First-principles data

When Co2NiIn (I4/mmm) (+2.4% biaxial strain in the (001) plane, other dimensions held) is calculated with r2SCAN meta-GGA, the magnetic moment is 1.0 μB per atom. We ran DFT (PBEsol) on Ni<sub>4</sub>SiV<sub>3</sub> (Pm) and found that its magnetic moment is 0.2 μB per atom. We ran PBE+U on ScMn<sub>2</sub>F<sub>8</sub> (I-42m) and found that its magnetic moment is 0.8 μB per atom. We ran DFT (PBEsol) on FeCo<sub>2</sub>Ni (Pmm2) (using the FeCo<sub>2</sub>Pd cell parameters) and found that its magnetic moment is 1.7 μB per atom. When thulium monoantimonide (Fm-3m) is calculated with DFT (PBE), the magnetic moment is 0.8 μB per atom. When CrMoO<sub>6</sub> (P4/mmm) (using the WMoO<sub>6</sub> cell parameters) is calculated with PW91+U, the magnetic moment is 0.0 μB per atom. When ZnNi<sub>3</sub>O<sub>4</sub> (R-3m) is calculated with DFT (PBE), the magnetic moment is 0.0 μB per atom. When VMnAs (P4/nmm) is calculated with DFT (PBE), the magnetic moment is 0.8 μB per atom. When Co3Ni2Ag (P-3m1) is calculated with rev-vdW-DF2, the magnetic moment is 1.0 μB per atom. We ran r2SCAN meta-GGA on CoAg (P3m1) (-1.5% biaxial strain in the (0001) plane) and found that its magnetic moment is 0.9 μB per atom. When Ba<sub>2</sub>MnMoO<sub>6</sub> (Fm-3m) (biaxially strained by +3% in the (001) plane) is calculated with RPBE, the magnetic moment is 0.4 μB per atom. When Ru<sub>2</sub>CoNi (Pmmm) is calculated with WC, the magnetic moment is 0.3 μB per atom. We ran DFT (PBE) on AlNbCo6 (P4/mmm) and found that its magnetic moment is 0.2 μB per atom. When erbium monosulfide (Fm-3m) (+2.4% uniaxial strain parallel to [001]) is calculated with r2SCAN meta-GGA (remark: not the ground state; doubtful: the cells may be in different spin or electronic states, so their differences needn't come from the stated change), the magnetic moment is 1.2 μB per atom. We ran PBE+U on GdLaP<sub>10</sub> (P2<sub>1</sub>/m) and found that its magnetic moment is 0.6 μB per atom. We ran DFT-LDA on VLiI<sub>2</sub>F (P2/m) and found that its magnetic moment is 0.0 μB per atom. We ran DFT (PBEsol) on manganese disulphide (Fd-3m) and found that its magnetic moment is 0.9 μB per atom. We ran DFT (PBE) on Ti<sub>5</sub>MnBi<sub>2</sub> (I4/mcm) and found that its magnetic moment is 0.0 μB per atom. We ran LAK on SbFeO3 (R3m) (+1.5% uniaxial strain along [1-100]) and found that its magnetic moment is 1.0 μB per atom. When K<sub>2</sub>CuFeCl<sub>6</sub> (P4/mmm) is calculated with AM05, the magnetic moment is 0.4 μB per atom. We ran DFT (PBE) on RuPdGe (P4/nmm) (biaxially strained by +1.5% in the (001) plane) and found that its magnetic moment is 0.1 μB per atom. We ran DFT (PBEsol) on a 2D sheet of V<sub>2</sub>O<sub>2</sub>ClBr and found that its magnetic moment is 0.7 μB per atom. When tetragonal NaCo2BiO6 (P4mm) is calculated with r2SCAN meta-GGA, the magnetic moment is 0.0 μB per atom. When Ti<sub>4</sub>Co<sub>5</sub>Ni (P4/mmm) (+1.6% uniaxial strain parallel to [100]) is calculated with DFT (PBE) (remark: doubtful), the magnetic moment is 0.4 μB per atom. When Fe<sub>3</sub>Mn<sub>2</sub>Ni (P4/mmm) is calculated with DFT (PBEsol), the magnetic moment is 1.5 μB per atom. We ran DFT (PBEsol) on Fe3NiB2 (Fmm2) (-3% uniaxial strain along [001]) and found that its magnetic moment is 0.9 μB per atom. When ThCr2Si2-type LaCo<sub>2</sub>P<sub>2</sub> is calculated with DFT (PBEsol), the magnetic moment is 0.2 μB per atom. Experimentally, LaCo2P2 (I4/mmm) has a saturation moment per atom of 0.16 μB. We ran rev-vdW-DF2 on Mo<sub>3</sub>VTe<sub>8</sub> (P-6m2) (biaxially strained by -3% in the (0001) plane) and found that its magnetic moment is 0.1 μB per atom. We ran r2SCAN meta-GGA on VNbO4 (P-4m2) and found that its magnetic moment is 0.3 μB per atom. We ran HSEsol on lithium iron(II) phosphate (I-4) (ferromagnetic) and found that its magnetic moment is 0.6 μB per atom. In experiments on LiFePO4 (orthorhombic olivine, Pnma), the saturation moment per atom is 0.6286 μB (single crystal, in a saturating field, 5 K, pulsed-field magnetization). We ran DFT (PBE) on Mn2NiS2Se (P3m1) (remark: doubtful) and found that its magnetic moment is 1.2 μB per atom. We ran WC on Na<sub>2</sub>Mn<sub>3</sub>VO<sub>8</sub> (R-3m) and found that its magnetic moment is 0.7 μB per atom.